Calculated properties

vdW-DF3-opt2 run on L21 InTiNi₂ finished: spin magnetic moment of Ni = 0.00 μ_B, spin magnetic moment of Ti = 0.00 μ_B
HSE06 run on nickel orthosilicate spinel finished: spin magnetic moment of Ni = 1.72 μ_B [experiment: Ni2SiO4 (Pnma): ordered moment = 2.03 μB (for Ni, 2 K, neutron powder diffraction)]
r²SCAN+D4 run on La4Ni3O10 (Cmce) finished: spin magnetic moment of Ni = 1.29 μ_B
rev-vdW-DF2 run on Heusler AlHfNi₂ finished: spin magnetic moment of Ni = 0.00 μ_B
BLYP run on Ni2MnIn (Fm-3m) finished: spin magnetic moment of Ni = 0.33 μ_B, spin magnetic moment of Mn = 3.58 μ_B [experiment: ordered moment = 0.2 μB (for Ni, 50 K, neutron powder diffraction), ordered moment = 3.7 μB (for Mn, 15 K, XMCD)]
PBEsol with its own U and V run on monoclinic nickel tungstate, geometry optimized at the r²SCAN+U level finished: spin magnetic moment of Ni = 1.72 μ_B [experiment: ordered moment = 2.25 μB (for Ni, by neutron diffraction, on a single crystal)]
BLYP run on inverse spinel nickel ferrite (Imma) finished: spin magnetic moment of Ni = 1.39 μ_B, spin magnetic moment of Fe = 3.54 μ_B [experiment: NiFe2O4 (inverse spinel, Fd-3m): ordered moment = 2.22 μB (for Ni, octahedral B site, neutron diffraction), ordered moment = 4.86 μB (for Fe, tetrahedral A site, neutron diffraction)]
revPBE+D3 run on NiCr2O4 (Fd-3m) (remark: D3 may have made this false) finished: spin magnetic moment of Ni = 1.28 μ_B, spin magnetic moment of Cr = 2.30 μ_B [experiment: NiCr2O4 (Fddd): ordered moment = 1.83 μB (for Ni, 2 K, neutron powder diffraction), ordered moment = 1.49 μB (for Cr, 2 K, neutron powder diffraction)]